compound	symmetry	system	lab value	functional	cell volume per atom [A^3/atom]
GeSi13	Cm	-1.5% biaxial strain in the (001) plane	-	Tersoff (force field)	19.9
O6Sr2TiZr	Amm2, no. 38	-	-	PBE	13.6
tetragonal HfO2	-	-2% axial strain in the [001] direction	unstrained HfO2 (P21/c): volume = 11.53 Å³/atom (diffraction)	PBEsol	10.7
GdHgPb	P63/mmc, no. 194	-	-	PBE	27.5
Al3NPAs	P3m1	+1.5% uniaxial strain along [0001]	-	PBE	18.1
CrNi4	I4/m, no. 87	-	-	SevenNet-0 (machine-learned potential)	10.9
3C-AlN	-	+2% axial strain in the [001] direction	unstrained AlN (P63mc): volume = 10.43 Å³/atom (diffraction)	CHGNet 0.3.0+D3(BJ) (machine-learned potential)	10.5
C11b Si2W	-	+1.2% axial strain in the [110] direction	unstrained Si2W (I4/mmm): volume = 13.48 Å³/atom (diffraction)	PET-OMAD-S (machine-learned potential)	13.5
Cu2InO4Sc	P-3m1, no. 164	-0.75% (11-20) biaxial strain	-	PBE	13.6
CaO2STi	P4/mmm, no. 123	-	-	PBE	15.0
MgSSeZn	P3m1, no. 156	-	-	PET-OMAD-S (machine-learned potential)	22.5
LiBiS2	P4/mmm	-	-	CHGNet 0.3.0 (machine-learned potential)	22.1
Al3AsP2	P3m1, no. 156	-	-	PBEsol	21.3
TiPt2NiSi4	Pm	-	-	PBE	14.8
MoSeTe	P-6m2, no. 187	-	-	PET-OMat-S+D3(BJ) (machine-learned potential)	21.8
Ga2In6STe7	Amm2, no. 38	-	-	PET-OMat-S (machine-learned potential)	31.8